{"compound": "Cd₃GeI₈", "space_group": "R3̄m", "method": "r2SCAN+rVV10", "volume [Å³/atom]": 35.9}
{"compound": "In₄N₂PAs", "space_group": "I4̄", "system": "+1.5% equibiaxial strain in (001)", "method": "r²SCAN", "lattice constant a [Å]": 5.612, "lattice constant c [Å]": 10.54, "density [g/cm³]": 5.932, "mean distance to the nearest neighbour [Å]": 2.298, "shortest distance from In to its first shell of neighbours [Å]": 2.199, "longest distance from In to its first shell of neighbours [Å]": 2.205}
{"compound": "BaHgSe2", "space_group": "Amm2", "measured": "BaHgSe2 (Pmc21): volume = 30.76 Å³/atom (153 K, diffraction)", "method": "PBEsol", "volume [Å³/atom]": 30.3}
{"compound": "TaW₅", "space_group": "Cmmm", "method": "TPSS", "volume [Å³/atom]": 16.0}
{"compound": "Ca₂La₂Ru", "space_group": "P4/mmm", "method": "HSE06", "theoretical band gap [eV]": 0.00}
{"compound": "Mg₃CuNi₂In₃", "space_group": "P6̄2m", "method": "PBEsol", "formation energy [eV/atom]": -0.11}
{"compound": "SrAlGaB₂O₇", "space_group": "R3", "method": "HSE06", "remark": "without LO-TO splitting", "highest zone-center phonon [cm-1]": 1300}
{"compound": "RbZnGaBr₆", "space_group": "P312", "method": "HSE06", "bulk modulus [GPa]": 16}